Computed values

- K2PbBr4 (space group C2/m): DFT (PBEsol) directionally averaged hole effective mass (harmonic mean) 0.983 m0, G_Hill 7.19 GPa, E_Hill 18.34 GPa, Poisson's ratio (Voigt–Reuss–Hill average) 0.276, longitudinal wave speed cL in a polycrystal 2.385 km/s
- Mg2Al2S3Te2 (space group P-3m1), -2.4% biaxial strain in the (0001) plane: HSE06+D3 calculated energy gap 2.8 eV
- ZrCl4 (zirconium tetrachloride) (space group I-42m, no. 121): DFT-LDA cell volume per atom 28 Å3/atom; vs lab value: ZrCl4 (P2/c): volume 27.82 Å³/atom (diffraction)
- Zr2N (space group Pnnm, no. 58): r2SCAN meta-GGA cell volume per atom 16 Å3/atom
- LiAlSiSe4 (space group I-4, no. 82): DFT (PBEsol) lowest Γ-point phonon frequency excluding acoustic modes (imaginary reported as negative) 73.35 cm⁻¹, relative permittivity εr (electronic contribution, averaged over directions) 6.082, long-wavelength index of refraction (isotropic average) 2.466, extraordinary minus ordinary refractive index 0.085
- WGe5C6 (space group C222, no. 21): r2SCAN meta-GGA calculated energy gap 0.0 eV
- CdBe4S2Se3 (space group Imm2, no. 44), -1.5% uniaxial strain parallel to [010]: HSE06 hybrid DFT calculated energy gap 3.0 eV
- Li2Zn3Al (space group R-3m): HSE06 hybrid DFT mean density of states in a window of roughly ±0.4 eV centred on EF 0.236 states/eV per atom
- AgC2N3 (silver dicyanamide) (space group Pnma, no. 62), -1% uniaxial strain parallel to [001]: r2SCAN meta-GGA cell parameter a 16.12 angstrom, unit-cell parameter b 3.552 angstrom, lattice constant c 6.146 angstrom, calculated density 3.282 g/cc, mean NN distance 1.338 angstrom, shortest C–neighbor distance in the first coordination shell 1.167 angstrom; vs lab value: AgC2N3 (Pnma): a = 16.133, b = 3.612, c = 5.983 Å (diffraction, on the paper's own axes)
- CaGa2Se4 (calcium selenogallate) (space group P-42m, no. 111): HISS (remark: without LO-TO splitting) highest optical phonon frequency at Γ 292 cm⁻¹
- LiFeO3 (space group R-3, no. 148): DFT (PBEsol) longitudinal wave speed cL in a polycrystal 6.266 km/s, transverse acoustic velocity vT in polycrystalline form 3.338 km/s, Debye temperature derived from elastic moduli 530.1 K
- SrZnCdF6 (space group P312, no. 149), -1% isotropic strain within the (0001) plane: MN15 cell volume per atom 15 Å3/atom